First-principles data

We ran M08-HX on orthorhombic ordered Sn₀.₂₅Si₀.₇₅ [Imm2, no. 44] (-0.8% uniaxial strain parallel to [001]) and found that its calculated bandgap energy is 2.55 eV. We ran PBEsol on tetragonal MgRhCu₂ [I4̄m2, no. 119] and found that its direction-averaged ρλ is 10.12 10⁻¹⁶ Ω m², its ab-plane ρ × λ is 10.58 10⁻¹⁶ Ω m², its ρλ along the c-axis is 9.314 10⁻¹⁶ Ω m², its Poisson's ratio (Hill) is 0.343, its longitudinal wave velocity of the polycrystalline aggregate is 5.103 km/s and its transverse sound velocity v_t of the polycrystalline aggregate is 2.493 km/s. When orthorhombic gadolinium scandate (ε = +3% along [100], all other strain components zero) is calculated with r2SCAN, the maximum site-projected spin moment is 6.922 μ_B, the strain-induced change in total energy is 11.04 meV/atom and the σ (uniaxial, tension positive) is 9.201 GPa. When hexagonal zinc telluride (ZnTe) [P6₄22, no. 181] (+0.75% uniaxial strain parallel to [0001]) is calculated with PBEsol (remark: without LO-TO splitting), the highest phonon wavenumber at q = 0 (without LO–TO splitting) is 199 cm^-1. In the lab, unstrained ZnTe (F-43m) shows a highest zone-centre phonon of 176.8 cm⁻¹ (inelastic neutron scattering at room temperature). We ran TM on rhombohedral B₄N₂PAs [R3m, no. 160] (-0.5% uniaxial strain parallel to [0001]) and found that its density of states within about 0.2 eV of the Fermi energy is 0.031 states/eV per atom. When Mn2GeS4 [I-42m] is calculated with PBEsol, the crystal density is 3.584 g/cm3, the mean nearest-neighbour distance is 2.262 angstrom, the a is 5.264 angstrom, the c is 10.39 angstrom and the mean bond length between the S site and its 3 nearest neighbours is 2.287 angstrom. When Mn2GeS4 (orthorhombic, Pnma) is measured, the density is 3.59 g/cm³ (calculated from X-ray cell). When 1T-manganese diselenide is calculated with HSE06, the magnetic moment is 1.00 μ_B/atom. Experiment gives MnSe2 (P-3m1) a saturation moment per atom of 1.3 μB (monolayer, film, approximate, MBE-grown on GaSe-seeded GaAs). When CsBi2F7 [Cmmm] (+1.5% uniaxial strain along [001], other dimensions held) is calculated with PET-MAD-S 1.6 (machine-learned potential) (remark: without LO-TO splitting), the highest phonon wavenumber at q = 0 (without LO–TO splitting) is 448 cm^-1. When orthorhombic Cs₄Cu₃Ag [Pmm2, no. 25] (+2% (001) biaxial strain, out-of-plane dimension fixed) is calculated with PBEsol, the wavenumber of the lowest-lying optical phonon at the Brillouin zone centre (negative if imaginary) is 15.80 cm^-1. When CrAs2 [P63/mmc] is calculated with optB88-vdW+U, the volume is 17.8 Å³/atom. We ran PBEsol on rhombohedral HgBiAs [R3m, no. 160] and found that its bulk modulus B_0 is 25 GPa. We ran r2SCAN on orthorhombic Ta₂NbCN₂ [Ama2, no. 40] (fixed Ta₂VCN₂ cell) and found that its calculated bandgap energy is 0.00 eV. We ran WC on Ti2CoS3 [P6322] (remark: not the ground state) and found that its magnetic moment is 0.46 μ_B/atom. We ran GW (G₀W₀@HSE06) on B1 zinc oxide (-0.75% uniaxial strain parallel to [001]) and found that its calculated smallest direct gap is 4.377 eV. When unstrained ZnO (P63mc) is measured, the band gap is 3.44 eV. When tetragonal ordered Mg₀.₆Hg₀.₄O [I4/mmm, no. 139] is calculated with PET-OMAD-S (machine-learned potential), the wavenumber of the lowest-lying optical phonon at the Brillouin zone centre (negative if imaginary) is 24.86 cm^-1. When monoclinic GaAl₃Sb₃As [Pm, no. 6] is calculated with HSE06, the calculated bandgap energy is 0.92 eV.